Computed values

* Ca₄ZrN₄ in P-1, #2, neutral N vacancy (VN): r2SCAN (remark: unsure) change in total cell magnetization due to one vacancy 0.00 μ_B
* B6As in R-3m: G0W0@r2SCAN computed E_g^G₀W₀ 3.57 eV [experiment: band gap = 3.2 eV]
* Ag₈InGa₇O₁₆ in P1, #1: r2SCANh ΔE_f -1.31 eV per atom
* (321) Ti₂Mo₃Si₃ surface in I4/m, #87: r2SCAN work function 4.26 eV
* monoclinic Sr₂CaWO₆: a hybrid's calculation of manganese's light (HSE06 ΔSCF on r2SCAN+U's structure, scaled to measurement) emission energy E_em of Mn²⁺ 1.93 eV
* ζ-Ta₄C₃ in R-3m, #166: r2SCAN magnetic moment 0.00 μB per atom
* GaAl₁₅C₈S₈ in C2, #5: r2SCANh cell volume per atom 15.2 Å³/atom
* GdTaO₄ in P2/c, #13: HSE06 computed minimum vertical gap between the valence and conduction bands 6.09 eV, bandgap calculated with spin–orbit coupling (SOC) 5.62 eV